Computed values

With DFT (PBE), we obtain for a neutral O vacancy (site 1 of 2) in ordered Hf0.5Zr0.5GeO4 (space group I-4) (24-atom supercell, referenced to the pure elements) (remark: doubtful: it includes the strain energy of another functional's geometry) a formation energy E_f of 3.61 eV.
With DFT (PBEsol), we obtain for MnCoNi6 (space group P4/mmm) a unit-cell parameter a of 3.486 Å, a c-axis lattice parameter of 7.005 Å, a density of 9.089 g/cc, a mean nearest-neighbour distance of 2.448 Å and an average distance from Co to its 12 nearest neighbors of 2.450 Å.
Calculations on a (110) slab of ordered W0.5Mo0.5Ge0.5Si1.5 (space group P4mm) (t_film = 6.8 Å) with PW91 yield an electron work function of 4.20 eV.
With DFT (PBEsol), we obtain for a (001) slab of MoAlB MAB phase (t_film = 6.2 Å) a surface formation energy of 3.04 J/m^2.
With WC, we obtain for ordered Hf0.5ZrTi0.5S3O (space group C2) a V/N of 21.3 A^3/atom.
Calculations on a (11-20) slab of YAlO3 (space group R-3c) (t_film = 10.6 Å) with DFT (PBE) yield a mean nearest-neighbour distance of 1.950 Å, an extent of the slab's atomic coordinates along the surface normal of 9.861 Å and a shortest interatomic distance of 1.829 Å.
Calculations on a (11-20) slab of GaAlNP (space group P3m1) (t_film = 5.3 Å) with DFT (PBEsol) yield a valence band maximum below the vacuum level of 5.44 eV.
Calculations on Ti2CO2 (space group I-4m2) with optB88-vdW yield a V/N of 12.9 A^3/atom.
With DFT (PBE), we obtain for YInGa4Sc2N8 (space group I-4m2) (remark: doubtful: it includes the strain energy of another functional's geometry) an energy of mixing ΔE_mix (reference states: InGa2ScN4 and YGa2ScN4, both in space group P-42m) of 1.694 meV/atom.
With DFT (PBEsol), we obtain for a neutral P vacancy (site 5 of 6) in InGa3B2P6 (space group P3m1) (36-atom cell, from the pure elements) a formation energy E_f of 2.78 eV.
With r2SCAN meta-GGA, we obtain for a (100) slab of HfSiO4 (space group P-421m) (t_film = 4.5 Å) a surface formation energy of 0.39 J/m^2.
Calculations on a (11-20) slab of GaAlNAs (space group P3m1) (t_film = 7.0 Å) with DFT (PBEsol) yield a surface formation energy of 0.11 J/m^2.
With PBE+D3(BJ), we obtain for a nanosheet of BiGaCS (space group R3m) (1L) a cleavage energy Ecl of 0.30 J/m^2.
With r2SCAN meta-GGA, we obtain for a (11-20) slab of hexagonal TiB2 (t_film = 10.6 Å) a calculated E_gap of 0.00 eV. When bulk TiB2 (P6/mmm) is measured, the band gap is 0 eV (a metal, no gap).
Calculations on a neutral Te-on-Bi antisite (next to 3 Se and 3 Te) in Bi2Sb2Se3Te3 (space group Cm) (30-atom cell, from the pure elements) with rev-vdW-DF2 (remark: doubtful: it includes the strain energy of another functional's geometry) yield a formation energy E_f of 1.19 eV.
Calculations on ordered In0.5Ga0.5Se (space group P1) with HSE06 hybrid DFT yield a calculated E_gap of 1.38 eV.
Calculations on MnFeCo6Si8 (space group R3) with DFT-LDA yield a total magnetic moment per atom of 0.05 Bohr magnetons per atom.
Calculations on a (11-20) slab of BiP (space group R3m) (t_film = 8.1 Å) with PBE+D3(BJ) yield an electron work function of 3.74 eV.
With HSEsol, we obtain for a (100) slab of rutile (TiO2) (t_film = 11.5 Å) a valence band maximum below the vacuum level of 8.74 eV. In the lab, TiO2 (P42/mnm) shows an ionisation energy of 7.36 eV (single crystal, (001) face, photoelectron spectroscopy).
With DFT (PBEsol), we obtain for a (110) slab of LuReNiAl (space group F-43m) (t_film = 6.7 Å) a surface formation energy of 1.69 J/m^2.
With DFT (PBE), we obtain for a nanosheet of InS an electron affinity of 4.38 eV.
Calculations on a neutral Si vacancy in Pt10HgPbSi2 (space group Pmmm) (28-site supercell) with DFT (PBEsol) yield a density of states within about 0.4 eV of the Fermi energy of 0.633 states/eV per atom.
With DFT-LDA, we obtain for P at the S position (site 1 of 4) in NbMo3S8 (space group Pmm2) (substituted fraction x = 1/16) (remark: doubtful: it includes the strain energy of another functional's geometry) a substitution energy E_sub of 2.13 eV.
With LAK, we obtain for a (100) film of Mg2Ge3O8 (about 10 Å thick (on the ordered crystal's own axes), with Sn for the outermost Mg) an electron affinity of 2.35 eV.